Simulation summary

Compound & Symmetry & System & measured & Method & Remark & Result \\
\hline
orthorhombic Si$_3$GeSn$_2$ & Imm2 & - & - & DFT (r2SCAN) & doubtful & DOS within ~0.2 eV of E$_F$ 0.036 states/eV per atom \\
Ba2TiTaO6 & P4/mmm & - & - & DFT-PBEsol & - & bulk modulus B 182 GPa \\
rhombohedral LuYO$_3$ & R3c & uniaxially strained by +1.5% along [11$\bar{2}$0], zero transverse strain & - & DFT-PBEsol & - & average electron effective mass 0.43 m0 \\
orthorhombic potassium trisulfide & Cmc2$_1$ & - & - & DFT-PBEsol & - & computed VBM–CBM gap 1.20 eV \\
Fe5Pt2Ni3 & P2/m & at 8 GPa & - & DFT-PBE & - & net magnetization 1.57 μ_B/atom \\
trigonal AlBNP & P3m1 & - & - & DFT-PBEsol & - & E$_f$ -0.82 eV/atom \\
La3ScO6 & P3m1 & - & - & LAK & doubtful: it includes the strain energy of another functional's geometry & E$_f$ -3.68 eV/atom \\
dyscrasite (Ag$_3$Sb) & Pmm2 & - & volume 18.93 Å³/atom (diffraction) & PET-OMAD-S (machine-learned potential) & - & average volume per atom 18.9 Å³/atom \\
gallium(II) selenide & - & 2D sheet & - & HSE06@PBE & - & ionization potential 6.24 eV \\
Be2BiCl & P3m1 & - & - & DFT (LDA) & doubtful; without LO-TO splitting & top zone-centre optical mode 446 cm^-1 \\
orthorhombic SnPd$_2$Au & Ama2 & - & - & SevenNet-l3i5 (machine-learned potential) & - & bulk modulus B 124 GPa \\
rhombohedral ordered PbHf$_{0.5}$Zr$_{0.5}$O$_3$ & R3m & ε$_{biax}$ = -1.2% in the (11$\bar{2}$0) plane & - & SevenNet-l3i5+D3(BJ) (machine-learned potential) & - & average volume per atom 14.4 Å³/atom \\
monoclinic AlCuSi$_2$O$_6$ & C2/c & - & - & MACE-MPA-0 (machine-learned potential) & - & bulk modulus B 58 GPa \\
cubic NiGeAs & F$\bar{4}$3m & - & - & DFT-PBE & without LO-TO splitting & top zone-centre optical mode 174 cm^-1 \\
orthorhombic PdCo$_3$ & Imm2 & ISPIN = 1 & - & DFT-PBEsol & - & total energy with respect to the ferromagnetically initialised solution 308.9 meV per Co atom \\
orthorhombic barium peroxide & Pnma & under 4.5 GPa & - & LAK & - & computed VBM–CBM gap 4.28 eV \\